Simulation summary

1. Al<sub>5</sub>Cu<sub>3</sub>Pt<sub>2</sub> [P4/mmm]: EAM (force field) (remark: doubtful: it relaxed to a cell whose proportions differ from the given one's by over 8%; without LO-TO splitting) top zone-centre optical mode 301 1/cm
2. FeSe [P6<sub>3</sub>/mmc], lattice parameters set to MnSe values: PET-OMat-S (machine-learned potential) (remark: without LO-TO splitting) top zone-centre optical mode 150 1/cm
3. 2H-WSe<sub>2</sub>, uniaxial [0001] strain of -1.2%: GFN1-xTB (tight binding) (remark: without LO-TO splitting) top zone-centre optical mode 311 1/cm; vs expt.: unstrained WSe2 (P63/mmc): highest zone-centre phonon = 310 cm⁻¹ (resonant Raman scattering)
4. In<sub>4</sub>CdAs<sub>4</sub>Te [R3m]: MACE-MPA-0 (machine-learned potential) (remark: without LO-TO splitting) top zone-centre optical mode 212 1/cm
5. GeAsSe, sheet, in-plane ε<sub>xx</sub> = ε<sub>yy</sub> = +1%: PBEsol (remark: without LO-TO splitting) top zone-centre optical mode 321 1/cm
6. CuAl [R-3m], uniaxial [0001] strain of +1.2%: EAM (force field) (remark: without LO-TO splitting) top zone-centre optical mode 301 1/cm
7. graphite (C) [P6<sub>3</sub>/mmc]: optB88-vdW (remark: without LO-TO splitting) top zone-centre optical mode 1575 1/cm; vs expt.: highest zone-centre phonon = 1588 cm⁻¹ (hexagonal graphite, 298 K, E1u mode, infrared-active, infrared reflectance)
8. t-Te: PET-MAD-S 1.6+D3(BJ) (machine-learned potential) (remark: without LO-TO splitting) top zone-centre optical mode 136 1/cm; vs expt.: highest zone-centre phonon = 141.1 cm⁻¹ (hexagonal (trigonal) tellurium, Raman)
9. Ca2Sc2CAs2 [P-6m2], +1.2% uniaxial strain along [0001]: PBE (remark: without LO-TO splitting) top zone-centre optical mode 363 1/cm
10. TiZrN<sub>2</sub> [P4/mmm]: PBEsol (remark: without LO-TO splitting) top zone-centre optical mode 581 1/cm
11. CdAgZn2 [Fm-3m]: PBE (remark: without LO-TO splitting) top zone-centre optical mode 182 1/cm
12. PtS<sub>2</sub> [P-3m1], +3% [1-100] uniaxial strain, lateral dimensions fixed: MACE-MPA-0+D3(BJ) (machine-learned potential) (remark: doubtful: it relaxed to a cell whose proportions differ from the given one's by over 8%; without LO-TO splitting) top zone-centre optical mode 316 1/cm; vs expt.: PtS2 (P-3m1): highest zone-centre phonon = 343 cm⁻¹ (film, Raman)